{"formula": "HfSnSiGeO₈", "sg": "Imm2", "xc": "PBEsol", "heat of formation [eV/atom]": -2.39}
{"formula": "V2AgO4", "sg": "I41/amd", "case": "no spin", "xc": "PBE", "energy relative to the ferromagnetically initialized configuration [meV per V atom]": 262.9}
{"formula": "MnInAl", "sg": "Fmmm", "case": "-0.8% equibiaxial strain in (010)", "xc": "PBEsol", "maximum first-shell bond length around indium [angstrom]": 3.162, "strain perpendicular to the (010) plane [%]": 0.242}
{"formula": "TiAg₃", "sg": "Pm3̄m", "xc": "MACE-MPA-0 (machine-learned potential)", "remark": "without LO-TO splitting", "maximum zone-center phonon frequency (no LO-TO splitting) [cm^-1]": 142}
{"formula": "CdHgSe₂", "sg": "P4̄m2", "case": "-4.5% equibiaxial strain in (001)", "xc": "PET-OMat-S (machine-learned potential)", "E(ε) − E(0) [meV per atom]": 15.98, "⟨σ∥⟩ (tension positive) [GPa]": -1.933}
{"formula": "tetragonal WO₃", "sg": "P4/ncc", "measured": "a = 5.288, c = 7.863 Å (diffraction); WO3 (monoclinic, P21/c): density = 7.2 g/cm³", "xc": "r2SCAN", "a-axis length [angstrom]": 5.244, "c-axis lattice parameter [angstrom]": 7.909, "crystallographic density Dx [g/cm^3]": 7.082, "average nearest-neighbor distance [angstrom]": 1.830}
{"formula": "Ga4Se3S", "sg": "P3m1", "xc": "PBE+D3(BJ)", "Voigt–Reuss–Hill shear modulus [GPa]": 19.67, "Young's modulus (Voigt–Reuss–Hill average) [GPa]": 48.98, "single-crystal elastic constant C11 [GPa]": 96.78, "single-crystal elastic constant C12 [GPa]": 24.80, "single-crystal elastic constant C13 [GPa]": 9.93}
{"formula": "MoSSe", "sg": "P3m1", "case": "+1% biaxial strain in the (0001) plane", "xc": "GFN1-xTB (tight binding)", "remark": "doubtful: it relaxed to a cell whose proportions differ from the given one's by over 8%", "E(ε) − E(0) [meV per atom]": 1.992, "⟨σ∥⟩ (tension positive) [GPa]": 1.626}
{"formula": "zinc blende GaAs", "case": "sheared by +4.5% between the [110] and [001] axes", "xc": "PBEsol", "average nearest-neighbor distance [angstrom]": 2.429, "shortest bond length from As to its first coordination sphere [angstrom]": 2.429, "maximum first-shell bond length around arsenic [angstrom]": 2.475}
{"formula": "Co2PdNi4", "sg": "R-3m", "case": "-1.2% biaxial strain in the (0001) plane", "xc": "EAM (force field)", "volume per atom [Å³/atom]": 11.5}
{"formula": "Ba₂ZrTiO₆", "sg": "Amm2", "measured": "Ba2ZrTiO6 (alloy, Pm-3m): band gap = 3.3 eV (diffuse reflectance)", "xc": "PBE0", "calculated bandgap [eV]": 4.96}
{"formula": "WMo", "sg": "Cmmm", "case": "+4.5% biaxial strain in the (010) plane, other dimensions held", "xc": "EAM (force field)", "remark": "without LO-TO splitting", "maximum zone-center phonon frequency (no LO-TO splitting) [cm^-1]": 225}
{"formula": "L12 Ni₃Fe", "sg": "Pm3̄m", "case": "at 5 GPa", "measured": "Ni3Fe (Pm-3m) at ambient pressure: volume = 11.14 Å³/atom (diffraction)", "xc": "PBEsol", "volume per atom [Å³/atom]": 10.4}
{"formula": "Mg3Zn2O5", "sg": "R-3m", "xc": "PBEsol", "heat of formation [eV/atom]": -2.21}
{"formula": "Ba₂TiPbO₆", "sg": "P4/mmm", "xc": "r2SCAN", "a-axis length [angstrom]": 5.841, "c-axis lattice parameter [angstrom]": 4.169, "crystallographic density Dx [g/cm^3]": 7.305, "average nearest-neighbor distance [angstrom]": 2.189}
{"formula": "Hg₂O", "sg": "Pn3̄m", "xc": "LDA", "remark": "doubtful", "N(E) within ~0.2 eV of EF [states/eV per atom]": 0.222}
{"formula": "L12 TiZn₃", "sg": "Pm3̄m", "xc": "WC", "N(E) within ~0.2 eV of EF [states/eV per atom]": 0.778, "⟨vF⟩ [10⁵ m/s]": 3.573}
{"formula": "Pb2SiGe3", "sg": "Cm", "xc": "PBE", "lowest Γ-point phonon frequency excluding acoustic modes (imaginary reported as negative) [cm^-1]": 37.60}
{"formula": "InGa2BSb4", "sg": "P3m1", "xc": "PBE", "crystallographic density Dx [g/cm^3]": 5.486, "average nearest-neighbor distance [angstrom]": 2.574, "a-axis length [angstrom]": 4.278, "c-axis lattice parameter [angstrom]": 14.36, "avg. 1NN shell distance (Sb site) [angstrom]": 2.650}
{"formula": "NaSbSeTe", "case": "nanosheet, uniaxial strain εxx = +2.4%, x ∥ shortest lattice vector", "xc": "HSEsol", "EA [eV]": 4.59}
{"formula": "Pb₃SSe₂", "sg": "C2/m", "xc": "r²SCAN+rVV10", "volume per atom [Å³/atom]": 28.0}
{"formula": "BeZnSeTe", "sg": "P3m1", "case": "+1.5% equibiaxial strain in (0001)", "xc": "PBE+D3(BJ)", "volume per atom [Å³/atom]": 22.7}
{"formula": "MgI2", "case": "sheet, +0.8% uniaxial strain in its plane, at right angles to a shortest lattice vector", "xc": "PBE+D3(BJ)", "EA [eV]": 2.72}
{"formula": "V3TiS4Se4", "sg": "P-6m2", "xc": "PBE+D3(BJ)", "net magnetic moment μ [μ_B/atom]": 0.21}